ordered Ba₀.₅Sr₁.₅MgSbAs (space group Cm) by DFT-r2SCAN (remark: doubtful) → static relative permittivity 14.6
Hf3Ge3N8 (space group R-3m) by DFT-PBEsol → static relative permittivity 26.2
ordered NaBr₀.₇₅I₀.₂₅ (space group I4̄2m) by DFT-PBEsol → static relative permittivity 4.1
YSeO₃F (space group P2₁/m), -0.75% strain applied along the [100] axis by DFT-PBEsol → static relative permittivity 8.5
NaBaHgBi (space group F4̄3m) by DFT-PBEsol (remark: doubtful) → static relative permittivity 39.2
ordered MgS₀.₂₅Se₀.₅Te₀.₂₅ (space group R3m) by DFT-PBEsol → static relative permittivity 7.5
BaGeF₆ (space group Fm3̄m), lattice parameters set to BaSnF₆ values by DFT-PBEsol → static relative permittivity 7.2
Cs₄HgP₂ (space group R3̄m) by GAM (remark: doubtful) → static relative permittivity 9.6
RbNaPtC₂ (space group P3m1) by DFT-PBEsol (remark: doubtful) → static relative permittivity 23.0
Sr₅CaGeO₈ (space group Immm) by DFT-r2SCAN → static relative permittivity 15.0
KNbO₃ (space group R3̄) by DFT-PBEsol → static relative permittivity 11.9; vs measured: KNbO3 (perovskite, Amm2): static permittivity = 700 (298 K)
ordered MgS₀.₆Se₀.₄ (space group Cm) by DFT-r2SCAN → static relative permittivity 6.5
ordered NaAgCl₁.₅Br₀.₅ (space group P4/mmm) by DFT-r2SCAN → static relative permittivity 9.8
Bi₂Te₃ (space group R3̄c) by DFT-r2SCAN (remark: doubtful) → static relative permittivity 118.3; vs measured: Bi2Te3 (R-3m): static permittivity = 360 (in the basal plane, 298 K, from oscillator fit, free-carrier term separated, infrared reflectance)
CsGeO₆I (space group P312) by DFT-r2SCAN → static relative permittivity 7.1
ordered BeSnP₁.₅As₀.₅ (space group C2), under biaxial strain of -1.2% in the (001) plane by DFT-r2SCAN (remark: doubtful) → static relative permittivity 12.1
ordered Al₀.₂₅Ga₀.₇₅P₀.₅Sb₀.₅ (space group C2), ε_biax = -3% in the (100) plane, all other strains zero by DFT-r2SCAN → static relative permittivity 12.5
Ag₂CuTaTe₄ (space group P4̄2m), under 6 GPa pressure by r2SCAN+D3(BJ)-ATM → static relative permittivity 10.0
K₂CdGeS₄ (space group C2), lattice parameters set to K₂CdSnS₄ values by DFT-r2SCAN → static relative permittivity 10.5
ordered Sn₀.₂₅Ge₀.₂₅Si₀.₅O₂ (space group C2/m) by DFT-PBEsol → static relative permittivity 13.2
Ca2ZnWO6 (space group I4/m) by DFT-r2SCAN (remark: doubtful: two programs disagree under PBEsol) → static relative permittivity 52.8
ZnS (space group R3m) by DFT-r2SCAN → static relative permittivity 8.5; vs measured: ZnS (F-43m): static permittivity = 8.9 (300 K, oscillator fit to infrared reflectivity)
InSiO₃ (space group P3̄1m) by DFT-PBEsol → static relative permittivity 8.1
MgCu₂SiS₄ (space group I4̄2m), under biaxial strain of +0.75% in the (001) plane by r2SCAN+D3(BJ) → static relative permittivity 8.2